NaIBr<sub>6</sub> in R-3 was studied in PBEsol (remark: without LO-TO splitting), where its top optical phonon equals 210 cm-1.

Within PBEsol, TaRuBi in F-43m (remark: without LO-TO splitting) is found to have a top optical phonon of 213 cm-1.

TiNi<sub>6</sub>In in P4/mmm was studied in PET-OMat-S (machine-learned potential) (remark: without LO-TO splitting), where its top optical phonon equals 269 cm-1.

Within PBEsol, PtPdZn in I4mm (remark: without LO-TO splitting) is found to have a top optical phonon of 227 cm-1.

CaPbTe<sub>2</sub> in R-3m was studied in PBEsol (remark: without LO-TO splitting), where its top optical phonon equals 176 cm-1.

AlNbPt<sub>2</sub> in P4/mmm was studied in PBEsol (remark: without LO-TO splitting), where its top optical phonon equals 329 cm-1.

Y<sub>2</sub>CdCu<sub>3</sub> in P4mm was studied in PET-OMat-S (machine-learned potential) (remark: without LO-TO splitting), where its top optical phonon equals 190 cm-1.

Within HSE06, wurtzite Si<sub>0.5</sub>Ge<sub>0.5</sub> (remark: without LO-TO splitting) is found to have a top optical phonon of 420 cm-1. Measurements on Si0.5Ge0.5 (diamond-type random alloy, Fd-3m) find a highest zone-centre phonon of 490 cm⁻¹ (film, 300 K, Raman scattering).

Within PBEsol, Mg2CdZnO4 in R-3m (remark: without LO-TO splitting) is found to have a top optical phonon of 596 cm-1.

Within r2SCAN, ScZrTaO6 in P42nm (-1.2% biaxial strain in the (001) plane) (remark: without LO-TO splitting) is found to have a top optical phonon of 849 cm-1.

Within SevenNet-0 (machine-learned potential), La<sub>2</sub>NiAg in P4/mmm (remark: without LO-TO splitting) is found to have a top optical phonon of 100 cm-1.

PdAu<sub>2</sub>Zn<sub>2</sub> in R-3m (4.5 GPa) was studied in HSE06 (remark: without LO-TO splitting), where its top optical phonon equals 187 cm-1.

Sr<sub>2</sub>CaGaN<sub>3</sub> in P4/mmm (under +1.8% shear between [110] and [001]) was studied in r2SCAN (remark: without LO-TO splitting), where its top optical phonon equals 826 cm-1.

Within r2SCAN, ordered Mg<sub>0.25</sub>Cd<sub>0.75</sub>S in P3m1 (-1.5% [0001] uniaxial strain) (remark: without LO-TO splitting) is found to have a top optical phonon of 363 cm-1.

TiV2Ru in F-43m was studied in HSE06 (remark: without LO-TO splitting), where its top optical phonon equals 291 cm-1.

Cd<sub>2</sub>Fe<sub>3</sub>Si in R-3m was studied in HSE06 (remark: without LO-TO splitting), where its top optical phonon equals 399 cm-1.

TiMoCu in P4/nmm was studied in PBEsol (remark: without LO-TO splitting), where its top optical phonon equals 290 cm-1.

Within r2SCAN, LaYO<sub>4</sub> in P1 ((010) plane strained biaxially by +4.5%) (remark: without LO-TO splitting) is found to have a top optical phonon of 847 cm-1.

WRu<sub>3</sub>Al<sub>2</sub> in P4/mmm ((100) plane strained biaxially by +2%) was studied in HSE06 (remark: without LO-TO splitting), where its top optical phonon equals 383 cm-1.

Within HSE06, Cd<sub>2</sub>HgBe<sub>2</sub>Te<sub>5</sub> in R3m (remark: without LO-TO splitting) is found to have a top optical phonon of 477 cm-1.

Within PBEsol, ordered Cs<sub>0.5</sub>Rb<sub>0.5</sub>AlS<sub>2</sub> in C2 (-1% [010] uniaxial strain) (remark: without LO-TO splitting) is found to have a top optical phonon of 519 cm-1.

Rb2AsF5 in I4mm (on the lattice of Cs2AsF5) was studied in PET-MAD-S 1.6 (machine-learned potential) (remark: without LO-TO splitting), where its top optical phonon equals 592 cm-1.

Within r2SCAN, ordered Ba<sub>0.25</sub>Sr<sub>0.5</sub>Ca<sub>0.25</sub>Te in P2/m ((100) plane strained biaxially by -0.5%) (remark: without LO-TO splitting) is found to have a top optical phonon of 167 cm-1.

vanadium(IV) selenide in R3m was studied in LDA (remark: without LO-TO splitting), where its top optical phonon equals 334 cm-1.